1. InN (indium(III) nitride), (10-10) surface, slab thickness = 6.1 Å: PBEsol electron affinity 4.61 eV; vs observed: InN (P63mc): electron affinity 5.8 eV
2. Sc2BiO4Br, thin (101)-oriented layer, ~7 Å thick, indexed on the ordered crystal's axes, outermost O replaced by Se: HSEsol electron affinity 3.42 eV
3. In4Se3S, Cd replacing In (site 4 of 4) in a sheet, 12.5% Cd-doped: r²SCAN (remark: doubtful) electron affinity 6.06 eV
4. baddeleyite (zirconium oxide), (010) surface, slab thickness = 5.2 Å: PBEsol electron affinity 1.58 eV; vs observed: ZrO2 (phase not stated): electron affinity 2.5 eV
5. wurtzite mercuric sulfide, (10-10) surface, slab thickness = 10.8 Å: r²SCAN electron affinity 5.04 eV
6. Y2HfSiO7 (Cm, monoclinic), (010) surface, slab thickness = 9.2 Å: HSE06@PBE electron affinity 1.48 eV
7. PbCdTe2 (R3m, rhombohedral), 2D form, 3L: PBE0@PBE electron affinity 4.15 eV
8. WMoSe4 (C2/m, monoclinic), 2D form, number of layers: 1: r²SCAN electron affinity 3.83 eV
9. MgZnSe2 (R3m, rhombohedral), (11-20) surface, slab thickness = 6.1 Å: PBE0@PBE electron affinity 2.91 eV
10. MgCdHg2Br8, 2D form: PBEsol+D3(BJ) electron affinity 4.38 eV
11. huebnerite manganese(II) tungstate, (001) surface, slab thickness = 5.0 Å: PBE+U electron affinity 3.60 eV
12. high-temperature clinoenstatite (magnesium metasilicate), (001) surface, slab thickness = 4.9 Å: PBE+D3 electron affinity 2.21 eV
13. β-beryllia, (001) surface, slab thickness = 12.1 Å: PBEsol electron affinity 1.51 eV; vs observed: BeO (P63mc): electron affinity 1.5 eV
14. nadorite (PbSbO2Cl), (100) surface, slab thickness = 5.7 Å: PBE electron affinity 4.25 eV
15. In3Al3SbP2As3 (P31m, trigonal), (10-10) surface, slab thickness = 12.4 Å: HSE06@PBE electron affinity 3.70 eV
16. ZnTe (zinc telluride) (P63mc, hexagonal), (10-10) surface, slab thickness = 5.0 Å: PBE+D4 electron affinity 3.91 eV; vs observed: ZnTe (F-43m): electron affinity 3.53 eV
17. GeAsSe (Pnna, orthorhombic), 2D form, 2L: r2SCAN+rVV10 electron affinity 3.91 eV
18. Al2O3 (R-3), (11-20) surface, 7.3 Å film: HSE06@PBE electron affinity 3.35 eV; vs observed: Al2O3 (phase not stated): electron affinity 1.92 eV
19. WSTe (R3m), sheet, 2 layers: r²SCAN (remark: doubtful) electron affinity 3.01 eV
20. WMoTe4 (Cm, monoclinic), 2D form, 2L: vdW-DF2 (remark: doubtful) electron affinity 4.07 eV
21. MgCd2S3 (Pmn21, orthorhombic), (100) surface, slab thickness = 6.1 Å: PBEsol electron affinity 3.82 eV
22. BiSbSeTe2, neutral Te-site vacancy (site 4 of 4) in a sheet, calculated in a cell of 20 atoms: r2SCAN+D3(BJ) (remark: doubtful) electron affinity 4.43 eV
23. Ge2SSe (Pmc21, orthorhombic), 2D form, 2L: optB86b-vdW (remark: doubtful) electron affinity 3.55 eV
24. 2H-carborundum (P63mc, hexagonal), (10-10) surface, film thickness: 5.3 Å, termination: H: r²SCAN electron affinity 1.39 eV
25. rock-salt PbSe (Fm-3m), (001) surface, 15.2 Å film: PBEsol electron affinity 3.87 eV; vs observed: PbSe (Fm-3m): electron affinity 4.2 eV
26. SiGe (Pmm2, orthorhombic), (010) surface, film thickness: 13.9 Å, termination: H: HSE06@PBE electron affinity 3.30 eV
27. BiAsN2F2 (C2/c, monoclinic), 2D form, number of layers: 1: PBE+D3(BJ) electron affinity 3.72 eV
28. InGaSe2 (P-3m1, trigonal), 2D form, 4L: PBEsol+D3(BJ) electron affinity 4.78 eV
29. β-trisilicon tetranitride (P63/m, hexagonal), (0001) surface, slab thickness = 5.9 Å: HSE06 electron affinity 3.50 eV; vs observed: Si3N4 (amorphous): electron affinity 2 eV
30. Nowotny–Juza lithium zinc phosphide, (110) surface, slab thickness = 14.2 Å: r2SCAN+D3(BJ) electron affinity 2.85 eV
31. stishovite (SiO2) (P42/mnm), (100) surface, 10.6 Å film: LDA electron affinity 4.18 eV; vs observed: SiO2 (amorphous): electron affinity 0.9 eV (300 K, approximate)
32. Zn2STe (R3m), (11-20) surface, 6.2 Å film: PBE electron affinity 3.68 eV